| Compound | Symmetry | System | Theory | Remark | Result | experiment |
|---|---|---|---|---|---|---|
| LaBiIn2O6 | R32 | - | r²SCAN | - | calculated band gap 2.28 eV | - |
| NaLaZr2O6 | Imm2 | (001)-plane biaxial strain: +1.2% | SevenNet-0 (machine-learned potential) | - | energy relative to the unstrained cell 2.750 meV/atom; mean in-plane stress, positive in tension 2.596 GPa | - |
| titanium monoaluminide | I4_1/amd | - | SevenNet-l3i5 (machine-learned potential) | - | volume 16.7 Å³/atom | - |
| MoPdSi | F-43m | - | MACE-MPA-0 (machine-learned potential) | - | bulk modulus 181 GPa | - |
| rock-salt tin antimonide | - | - | GGA-PBEsol | - | bulk modulus 60 GPa | - |
| RuTeSe | Pmn2_1 | - | WC | - | calculated band gap 0.47 eV | - |
| aluminum orthotantalate | Cmmm | (100)-plane biaxial strain: -1% | GLLB-SC | - | calculated smallest direct gap 4.025 eV | - |
| matlockite PbFCl | - | - | GGA-PBE | - | mean electron mass 0.43 m_e | - |
| In2GaAlS6 | R3 | - | PBE+D3(BJ) | - | hole mass (harmonic mean over directions) 0.687 m_e | - |
| MnFeCo2 | Imm2 | - | LDA | - | net moment 2.24 μB/atom | - |
| CsKY2Cd2N4 | I-42m | +0.8% biaxial strain in the (001) plane | GGA-PBEsol | - | lattice constant a 5.945 Å; lattice constant c 13.22 Å; density 4.482 g/cm³; mean distance to the nearest neighbour 2.448 Å; shortest distance from K to its first shell of neighbours 3.125 Å; longest distance from K to its first shell of neighbours 3.226 Å | - |
| In2AlSb3 | I-4m2 | - | LDA | - | elastic Debye temperature 225.4 K | - |
| CuAlAsCl | R3m | +1.2% biaxial strain in the (0001) plane | vdW-DF-cx | - | volume 22.3 Å³/atom | - |
| SnTiC2 | R-3m | (0001)-plane biaxial strain: -1.2% | GGA-PBEsol | - | strain normal to the (0001) plane 0.694 % | - |
| Bi2OSeTe | R3m | - | PBE+D3(BJ) | - | volume 24.8 Å³/atom | - |
| PbZnSSe | Pmm2 | - | r²SCAN | - | calculated band gap 0.68 eV | - |
| MgMn | Pm-3m | using the LiMg cell parameters | GGA-PBEsol | without LO-TO splitting | top optical phonon 215 cm-1 | - |
| Zn4SSeTe2 | P3m1 | - | MACE-MPA-0 (machine-learned potential) | - | volume 25.9 Å³/atom | - |
| karrooite (MgTi2O5) | Cmcm | - | GGA-PBEsol | - | volume 11.3 Å³/atom | volume = 11.37 Å³/atom (diffraction) |
| Pb2TiSnO6 | P4/mmm | - | SevenNet-l3i5 (machine-learned potential) | - | bulk modulus 156 GPa | - |
| V4CP2 | P-62m | - | BLYP | doubtful: it includes the strain energy of another functional's geometry | energy of formation -0.68 eV/atom | - |
| Lu2RhCoC2 | Pmmm | - | GGA-PBEsol | - | lattice constant a 3.554 Å; lattice constant b 3.772 Å; lattice constant c 6.435 Å; density 10.31 g/cm³; mean distance to the nearest neighbour 2.028 Å; shortest distance from Lu to its first shell of neighbours 2.420 Å | - |
| Al2AsP | P-4m2 | on the lattice of Ga2AsP | GFN1-xTB (tight binding) | without LO-TO splitting | top optical phonon 333 cm-1 | - |
| Sn4C9Si3 | P3m1 | - | GGA-PBEsol | - | volume 12.9 Å³/atom | - |
| Mo3Ru5 | Pmm2 | under biaxial strain of +3% in the (001) plane, other dimensions fixed | r²SCAN | - | calculated band gap 0.00 eV | - |
| EuBi3 | P4/mmm | under biaxial strain of +1.5% in the (001) plane, other dimensions fixed | GGA-PBEsol | doubtful: the k-mesh, or the interpolation on it, may be too coarse | energy relative to the unstrained cell 4.495 meV/atom; mean in-plane stress, positive in tension 1.531 GPa | - |
| RuVO4 | Cmmm | - | BLYP | - | volume 10.6 Å³/atom | - |
| Ba2ZrPbO6 | P4/mmm | using the Ba2TiPbO6 cell parameters | r²SCAN | - | calculated smallest direct gap 2.882 eV | - |
| open-framework elemental silicon (Si24) | - | (001)-plane biaxial strain: -0.75% | SCC-DFTB (tight binding) | - | lowest optical phonon at the zone centre (negative if imaginary) 61.98 cm⁻¹ | - |
| Fe6Co5Ni | Cmmm | (001)-plane biaxial strain: +1% | r²SCAN | - | lattice constant a 4.059 Å; lattice constant b 12.17 Å; lattice constant c 5.606 Å; density 8.253 g/cm³; mean distance to the nearest neighbour 2.458 Å; shortest distance from Co to its first shell of neighbours 2.455 Å | - |
| MnPO4 | Cmcm | +2% biaxial strain in the (001) plane | GGA-PBEsol | - | net moment 0.67 μB/atom | - |
| ZrNbO4 | P-4m2 | under biaxial strain of +1.5% in the (001) plane, other dimensions fixed | r²SCAN | doubtful: the average over energy may be far from the value at the Fermi level itself, and can even change the other way | density of states within about 0.2 eV of the Fermi level 0.647 states/eV per atom | - |